When LaMgAg2In2 in P-3m1 is calculated with r²SCAN, the ρ(300 K) is 33.9 μΩ·cm.
We ran GGA-PBEsol on WPtAu in I4mm (lattice fixed to that of WPtNi) and found that its ρ(300 K) is 7.3 μΩ·cm.
When LaNiZn in P4/nmm is calculated with GGA-PBEsol, the ρ(300 K) is 32.8 μΩ·cm.
We ran GGA-PBEsol on Mo4Pt3Ag in Cmm2 and found that its ρ(300 K) is 31.2 μΩ·cm.
We ran GGA-PBEsol on CaZn2 in Imma and found that its ρ(300 K) is 20.4 μΩ·cm.
When RuNi3Si8 in Pm-3m (+0.8% (001) biaxial strain) is calculated with GGA-PBEsol, the ρ(300 K) is 12.9 μΩ·cm.
We ran r²SCAN on VMoSi in Ima2 (lattice fixed to that of TiMoSi) and found that its ρ(300 K) is 84.2 μΩ·cm.
We ran GGA-PBEsol on HfZrO in P3m1 (shear strain of +2.4% between the [0001] and [1-100] directions) (remark: doubtful: the k-mesh, or the interpolation on it, may be too coarse) and found that its ρ(300 K) is 24.6 μΩ·cm.
When HfMo2TiN2 in Pm (lattice fixed to that of HfZr2TiN2) is calculated with r²SCAN (remark: doubtful), the ρ(300 K) is 125.3 μΩ·cm.
We ran r²SCAN on YZrGe in P4/nmm and found that its ρ(300 K) is 58.7 μΩ·cm.
When LaPd2Ga3 in P6/mmm (on the lattice of LaCu2Ga3) is calculated with GGA-PBEsol, the ρ(300 K) is 18.6 μΩ·cm.
We ran r²SCAN on Y2Pt2Au in Immm and found that its ρ(300 K) is 21.1 μΩ·cm.
When Hf3NbCN3 in I4mm is calculated with GGA-PBEsol, the ρ(300 K) is 20.4 μΩ·cm.
We ran r²SCAN on Mg2Pt3Zn3 in Amm2 and found that its ρ(300 K) is 7.4 μΩ·cm.
When VTaNb in P3m1 (lattice fixed to that of TiTaNb) is calculated with r²SCAN (remark: doubtful), the ρ(300 K) is 53.3 μΩ·cm.
In the lab, unstrained LuPd2Sn (Fm-3m) shows a resistivity of 64.4 μΩ cm (polycrystal, 300 K, ac van der Pauw four-probe). When Heusler LuPd2Sn (shear strain of +0.75% between the [001] and [110] directions) is calculated with r²SCAN, the ρ(300 K) is 42.4 μΩ·cm.
We ran r²SCAN on Mo2GaC in P-6m2 and found that its ρ(300 K) is 30.3 μΩ·cm.
We ran r²SCAN on Ta3MoSi2C2 in P3m1 and found that its ρ(300 K) is 32.2 μΩ·cm.
We ran GGA-PBEsol on BaSr2CaPt in P4/mmm and found that its ρ(300 K) is 27.1 μΩ·cm.
When Au5Sn2 in P4/mmm is calculated with GGA-PBEsol, the ρ(300 K) is 24.4 μΩ·cm.
When RuCoNi2Si8 in P4/mmm is calculated with GGA-PBEsol, the ρ(300 K) is 27.9 μΩ·cm.
When Ta3NbHf2C6 in P3m1 (lattice fixed to that of Ta3NbTi2C6) is calculated with r²SCAN, the ρ(300 K) is 18.9 μΩ·cm.
When LaV2Si2C in P4/mmm (lattice fixed to that of LaMo2Si2C) is calculated with r²SCAN, the ρ(300 K) is 63.5 μΩ·cm.
We ran r²SCAN on ScIn2Al in P4/mmm (on the lattice of YIn2Al) and found that its ρ(300 K) is 18.7 μΩ·cm.